Computed values

Q: What does DFT-PBEsol give for Pt₄SO₃ (space group I4̄2m, tetragonal)?
A: The theoretical bandgap is 0.00 eV.

Q: What does HSE06+D3 give for AlGaSSe2 (space group R3m)?
A: The theoretical bandgap is 2.61 eV.

Task: estimate the r2SCAN+rVV10 result for SrMn₂As₂ (strontium manganese arsenide) (space group I4/mmm, tetragonal) (pressurized to 0.5 GPa).
Answer: theoretical bandgap 0.44 eV

Q: What does DFT-HSE06 give for MnBeZn₂O₄ (manganese beryllium zinc oxide) (space group I4̄2m, tetragonal) (-2.4% uniaxial deformation along [110])?
A: The theoretical bandgap is 2.18 eV.

Q: What does DFT-HSE06 give for AgSn₂ intermetallic (space group Fm3̄m, cubic) ((111) biaxial strain, ε = +0.8%)?
A: The theoretical bandgap is 0.00 eV.

Task: estimate the DFT-PBEsol result for Ag₂Al₂Se₂TeS (space group P1, triclinic).
Answer: theoretical bandgap 1.19 eV

Task: estimate the HSE03 result for InAl₄AsSb₄ (space group R3m, rhombohedral) (+0.75% uniaxial deformation along [112̄0]).
Answer: theoretical bandgap 0.35 eV

Q: What does DFT-HSE06 give for In₃AlAs₂Sb₂ (space group Cmm2, orthorhombic)?
A: The theoretical bandgap is 0.53 eV.

Q: What does B3LYP give for Ga5NP4 (space group Imm2) (on the lattice of Al5NP4)?
A: The theoretical bandgap is 1.47 eV.

Q: What does DD-RSH-CAM give for beta-cristobalite-type germanium dioxide (space group I4̄2d, tetragonal) (-1.2% uniaxial deformation along [001])?
A: The theoretical bandgap is 8.66 eV.
In the lab, unstrained GeO2 (rutile, P42/mnm) shows a band gap of 4.68 eV (10 K, optical absorption).

Task: estimate the DFT-r2SCAN result for MgCd₂Hg₂Se₅ (magnesium cadmium mercury selenide) (space group I4̄m2, tetragonal) (-2.4% uniaxial deformation along [110]).
Answer: theoretical bandgap 0.45 eV

Q: What does DFT-HSE06 give for TiNb₂Mo intermetallic (space group F4̄3m, cubic)?
A: The theoretical bandgap is 0.00 eV.